Computed values

[PET-OMat-S (machine-learned potential)] CaPtBr6 in R-3: volume = 30 Å³ per atom
[HSE06] Al1 Ta5 in Cmmm: volume = 18 Å³ per atom
[HISS] Ni6 Ta1 Tl1 in P4/mmm: volume = 12 Å³ per atom
[PET-OMat-S (machine-learned potential)] Al1 B1 Ga1 In1 P4 in Pm: volume = 20 Å³ per atom
[PBEsol] Bi2 Ga4 Se1 Sn1 in I-42m: volume = 29 Å³ per atom
[HSE06] Ba1 Ca1 Cu4 N2 Si4 in Cmmm: volume = 16 Å³ per atom
[TM] C3 Ta4 Zr2 in P31m: volume = 15 Å³ per atom
[rMS-RPBEl] Ir2 Ta1 V1 in I-4m2: volume = 15 Å³ per atom
[r2SCAN+SOC] Co1 La2 Mn1 Si6 in Amm2, biaxial ε∥ = -1.5%, (001) plane: volume = 17 Å³ per atom
[HSE06] Ag1 Au1 Cs2 Te2 in Amm2: volume = 38 Å³ per atom
[HSE12] Nb1 Pt1 Si1 in P63mc: volume = 15 Å³ per atom; vs expt.: Nb1 Pt1 Si1 (Pnma): volume 15.00 Å³/atom (diffraction)
[BEEF-vdW] Sc3ZnAl2 in P4/mmm: volume = 19 Å³ per atom
[optB86b-vdW] Te1 Ti1 in Pnma: volume = 21 Å³ per atom; vs expt.: Te1 Ti1 (P63/mmc): volume 20.34 Å³/atom (diffraction)
[PBEsol] Au3 Li1 Zn2 in P4/mmm: volume = 15 Å³ per atom
[r2SCAN] NiSbAs in Pmn21: volume = 19 Å³ per atom
[HSE06] In4P3As in P3m1: volume = 26 Å³ per atom
[r2SCAN] Nb5 Sn1 in P2/m: volume = 19 Å³ per atom
[PET-OMat-S (machine-learned potential)] Nb2 Ti6 V1 Zn3 in Cmmm: volume = 16 Å³ per atom
[PBEsol] Ca2 Rh1 in Fm-3m: volume = 26 Å³ per atom
[PBEsol] Cd4SbAsI2 in I-4: volume = 35 Å³ per atom
[r2SCAN+rVV10] O1 Pb1 in Pnma, under 3 GPa: volume = 17 Å³ per atom; vs expt.: O1 Pb1 (P4/nmm) at ambient pressure: volume 19.83 Å³/atom (295 K, diffraction)
[r2SCAN] Ta2W4Ti in R-3m: volume = 16 Å³ per atom
[LDA] SnGe4C in I-4m2, at 3 GPa: volume = 19 Å³ per atom
[PBEsol] Ge1 I6 Tl1 Y1 in P312: volume = 41 Å³ per atom